Calculated properties

Within r2SCAN, Zr2ON2 [Cc] is found to have a V/N of 12.9 Å³/atom.
Ta7Mo [C2/m] was studied in r2SCAN, where its V/N equals 17.7 Å³/atom.
Fe6Ge2P [P-62m] was studied in r2SCAN, where its V/N equals 12.0 Å³/atom.
EuPd2(SO4)4 [C2/m] was studied in r2SCAN, where its V/N equals 14.2 Å³/atom.
Experimentally, DyMn12 (I4/mmm) has a volume of 13.76 Å³/atom (diffraction). DyMn12 [I-4m2] was studied in r2SCAN, where its V/N equals 15.9 Å³/atom.
CuSeO4·5H2O [P-1] was studied in r2SCAN+U+rVV10, where its V/N equals 8.7 Å³/atom.
Pb(PF6)Br [P1] was studied in r2SCAN, where its V/N equals 16.9 Å³/atom.
Within r2SCAN, Zr5Ru4Rh [P4/mmm] is found to have a V/N of 17.4 Å³/atom.
Within r2SCAN, Au4Ga3Sn [Pmm2] is found to have a V/N of 19.0 Å³/atom.
NpPuTe6 [Amm2] was studied in r2SCAN+rVV10, where its V/N equals 30.6 Å³/atom.
Within r2SCAN+rVV10, PdVS2 [Ibam] is found to have a V/N of 19.2 Å³/atom.
Within r2SCAN, Ca2Pt3In5 [Cmc2_1] is found to have a V/N of 21.9 Å³/atom.
Within r2SCAN, Y3PS6 [Cmc2_1] is found to have a V/N of 23.8 Å³/atom.
Zr2CoGa3 [Cm] was studied in r2SCAN, where its V/N equals 16.6 Å³/atom.
Within r2SCAN+U, Ge2VO6 [P21/c] is found to have a V/N of 12.4 Å³/atom.
La9In2Ga [P4/mmm] was studied in r2SCAN, where its V/N equals 31.9 Å³/atom.
Bi2ScInO6 [R3] was studied in r2SCAN, where its V/N equals 14.1 Å³/atom.
Within r2SCAN, La12AgIn3 [P4/mmm] is found to have a V/N of 32.4 Å³/atom.
Within r2SCAN, Sc3Pd12Ga [P4/mmm] is found to have a V/N of 15.4 Å³/atom.
Experiment gives C5H5CuIN3O (C2/c) a volume of 12.52 Å³/atom (100 K, diffraction). Within r2SCAN+rVV10, C5H5CuIN3O [C2/c] is found to have a V/N of 12.1 Å³/atom.
NaTl2InI4 [P2/m] was studied in r2SCAN+rVV10, where its V/N equals 39.5 Å³/atom.
La3RhAl [C2/m] was studied in r2SCAN, where its V/N equals 28.9 Å³/atom.
Within r2SCAN, RhAuZn4 [Immm] is found to have a V/N of 14.2 Å³/atom.
ZrMnGa5 [P4/mmm] was studied in r2SCAN, where its V/N equals 16.6 Å³/atom.